DFT results

When Ca2Cd3ZnO6 in C2 is calculated with DFT (r2SCAN), the electron effective mass is 0.35 electron masses. We ran r2SCAN+D3(BJ)-ATM on Ba2AlTaO6 in Fm-3m (pressurized to 8 GPa) (remark: without LO-TO splitting) and found that its highest zone-center phonon is 832 cm⁻¹. We ran HISS on CsKTe in R-3m and found that its theoretical band gap is 3.0 eV. When In4TeSe2S in Cm is calculated with PET-MAD-S 1.6+D3(BJ) (machine-learned potential) (remark: without LO-TO splitting), the highest zone-center phonon is 271 cm⁻¹. When Zn2HfO4 in C2/m is calculated with PBEsol+U, the theoretical band gap is 2.9 eV. When Ag2CdSiS4 in Pmn2_1 is calculated with hybrid DFT (HSE06) (remark: without LO-TO splitting), the highest zone-center phonon is 528 cm⁻¹. When BaYAuTe3 in Cmcm is calculated with MACE-MPA-0 (machine-learned potential) (remark: without LO-TO splitting), the highest zone-center phonon is 149 cm⁻¹. We ran hybrid DFT (HSE06) on CaMg2NSb in P4/mmm and found that its theoretical band gap is 0.7 eV. We ran DFT (r2SCAN) on LaAgO in P4/nmm and found that its lowest optical phonon at the zone centre (negative if imaginary) is 44.28 cm⁻¹. When Pd2Au2Al in I4/mmm is calculated with hybrid DFT (HSE06), the density of states within about 0.2 eV of the Fermi level is 0.235 states/eV per atom. When ScMnNiPt in F-43m is calculated with DFT-PBEsol, the magnetic moment is 1.1 μB per atom. Measurements on AgGaS2 (I-42d) find a band gap of 2.7 eV (77 K, photoluminescence excitation). When chalcopyrite AgGaS2 is calculated with B1WC, the theoretical band gap is 2.1 eV. We ran vdW-DF2 on Ag2ZnSiS4 in I-42m and found that its formation energy is -0.6 eV per atom. We ran rVV10 on Hg2Te2Se3S in Cm (biaxial ε∥ = +1.5%, (001) plane) (remark: without LO-TO splitting) and found that its highest zone-center phonon is 269 cm⁻¹. We ran PET-OMat-S (machine-learned potential) on Mg2CdHgZn2Te6 in P2 (biaxial ε∥ = -2.4%, (001) plane) and found that its energy relative to the unstrained cell is 8.708 meV/atom and its mean in-plane stress, positive in tension is -1.982 GPa. When LaLuAg2Cu2Zn6 in Imm2 is calculated with DFT-PBEsol, the longitudinal speed of sound in a polycrystal is 4.218 km/s, the transverse speed of sound in a polycrystal is 2.183 km/s and the elastic Debye temperature is 283.9 K.